- Ti₂PdZn (P4/mmm), under +2% of biaxial strain in the (001) plane: DFT (PBEsol) unit-cell parameter a 3.263 Å, c 5.717 Å
- SnPtS₄ (P2/m), under -2.25% of biaxial strain in the (001) plane ({10-10} on the underlying hexagonal axes): PBE+D3(BJ) unit-cell parameter a 5.181 Å, unit-cell parameter b 3.547 Å, c 6.316 Å
- alpha-CdSO₄: DFT (PBE) unit-cell parameter a 6.589 Å, unit-cell parameter b 4.857 Å, c 4.887 Å [lab value: a = 6.558, b = 4.698, c = 4.719 Å (diffraction, on the paper's own axes)]
- orthorhombic PdSi: DFT (PBEsol) unit-cell parameter a 5.549 Å, unit-cell parameter b 3.451 Å, c 6.080 Å, crystallographic density D_x 7.671 g/cm^3, average nearest-neighbor distance ⟨d_NN⟩ 2.431 Å, minimum nearest-neighbour distance 2.431 Å [lab value: a = 5.65, b = 3.4, c = 6.15 Å (powder, X-ray diffraction, on the paper's own axes), density = 7.693 g/cm³ (MnP type, X-ray density)]
- InGaAl₂N₄ (P-42m), Zn-on-Al substitution, 12.5% Zn: DFT (PBEsol) unit-cell parameter a 4.579 Å, c 4.549 Å, mean dopant-site bond length (CN = 4) 2.032 Å, ΔV_atom/V_atom 0.838 %
- cubic BaTiO3 (Pm-3m): DFT (PBE) unit-cell parameter a 4.017 Å, crystallographic density D_x 5.973 g/cm^3, average nearest-neighbor distance ⟨d_NN⟩ 2.175 Å, average distance from Ti to its 6 nearest neighbors 2.009 Å [lab value: a = 4 Å (cubic perovskite), density = 6.02 g/cm³ (cubic)]
- MgBeZn4Se6 (P3m1), Sb substituting for Zn (site 1 of 4), 1 in 12: DFT (PBEsol) unit-cell parameter a 3.960 Å, c 19.91 Å, mean dopant-site bond length (CN = 4) 2.816 Å, ΔV_atom/V_atom 2.003 %
- YCo₂Ge₂ (I4/mmm), Ni-on-Co substitution, 1 in 10: DFT (PBEsol) unit-cell parameter a 3.912 Å, c 9.994 Å, mean dopant-site bond length (CN = 4) 2.323 Å, ΔV_atom/V_atom 0.282 %
- GaAlAsSb (Cm): DFT (PBEsol) unit-cell parameter a 13.81 Å, unit-cell parameter b 4.174 Å, c 7.233 Å, crystallographic density D_x 4.745 g/cm^3, average nearest-neighbor distance ⟨d_NN⟩ 2.507 Å, interaxial angle β in the conventional cell 100.1 °
- TaS₂, Cl-on-S substitution in a sheet, 1 in 24: r2SCAN meta-GGA unit-cell parameter a 3.404 Å, z_max − z_min of the atomic positions 3.293 Å, mean dopant-site bond length (CN = 3) 2.734 Å, areal strain based on area per atom 1.095 %
- rock salt CaSe: r2SCAN meta-GGA unit-cell parameter a 5.943 Å [lab value: a = 5.91 Å (host lattice for dilute Eu2+ doping)]
- Y₄MgZnS₈ (F-43m), P-on-S substitution (next to 1 Zn), 12.5% P: r2SCAN meta-GGA unit-cell parameter a 11.09 Å, average distance from the impurity site to its closest neighbour 2.346 Å, ΔV_atom/V_atom 0.891 %
- BiSb₅Se₃Te₆ (Cm): r²SCAN+rVV10 unit-cell parameter a 21.93 Å, unit-cell parameter b 4.216 Å, c 11.27 Å, crystallographic density D_x 6.431 g/cm^3, average nearest-neighbor distance ⟨d_NN⟩ 2.985 Å, interaxial angle β in the conventional cell 115.6 °
- MnNi3O4 (P2/m): DFT (PBEsol) unit-cell parameter a 2.974 Å, unit-cell parameter b 5.871 Å, c 4.161 Å
- SrPd2Ge2 (I4/mmm), Y substituting for Sr, 1 in 5: r2SCAN meta-GGA unit-cell parameter a 4.380 Å, c 10.18 Å, mean dopant-site bond length (CN = 18) 3.379 Å, ΔV_atom/V_atom -2.019 %
- bcc Ta: DFT (PBEsol) unit-cell parameter a 3.280 Å, crystallographic density D_x 17.03 g/cm^3, average nearest-neighbor distance ⟨d_NN⟩ 2.841 Å, average distance from Ta to its 8 nearest neighbors 2.841 Å [lab value: a = 3.303 Å (293 K, X-ray diffraction), density = 16.654 g/cm³ (at STP)]
- W₄S₅Se₃ (Pm), In-on-W substitution (site 3 of 4), 25% In: PBE+D3(BJ) unit-cell parameter a 5.832 Å, unit-cell parameter b 3.258 Å, c 12.37 Å, mean dopant-site bond length (CN = 6) 2.638 Å, ΔV_atom/V_atom 7.022 %
- Sn, (100) film, about 12 Å thick: DFT (PBE) unit-cell parameter a 3.227 Å, unit-cell parameter b 6.053 Å, average nearest-neighbor distance ⟨d_NN⟩ 3.026 Å, z_max − z_min of the atomic positions 8.419 Å
- InGa₅As₅Sb (P3m1): r2SCAN meta-GGA unit-cell parameter a 4.102 Å, c 20.37 Å
- alpha-quartz SiO₂ (P3₂21), N-on-O substitution, 1 in 18: r2SCAN meta-GGA unit-cell parameter a 4.940 Å, c 5.433 Å, mean dopant-site bond length (CN = 2) 1.706 Å, ΔV_atom/V_atom 0.834 %
- rock salt TaC: DFT (PBEsol) unit-cell parameter a 4.440 Å [lab value: a = 4.455 Å]
- Na₄BrCl₃ (Pm-3m), Te-on-Cl substitution, 1 in 12: DFT (PBEsol) unit-cell parameter a 5.747 Å, mean dopant-site bond length (CN = 6) 3.053 Å, ΔV_atom/V_atom 3.404 %
- Zr2Au (I4/mmm): DFT (PBEsol) unit-cell parameter a 3.265 Å, c 11.54 Å, crystallographic density D_x 10.24 g/cm^3, average nearest-neighbor distance ⟨d_NN⟩ 2.954 Å, minimum nearest-neighbour distance 2.954 Å [lab value: a = 3.28, c = 11.6 Å (C11b)]
- mackinawite (FeS): rVV10 unit-cell parameter a 3.613 Å, c 5.022 Å, crystallographic density D_x 4.453 g/cm^3, average nearest-neighbor distance ⟨d_NN⟩ 2.183 Å, mean interlayer d-spacing 5.022 Å [lab value: a = 3.676, c = 5.032 Å (tetragonal, natural mineral, metal-rich M1.05S with some Ni and Co), density = 4.3 g/cm³ (mackinawite, natural mineral, minor Ni, calculated from X-ray cell)]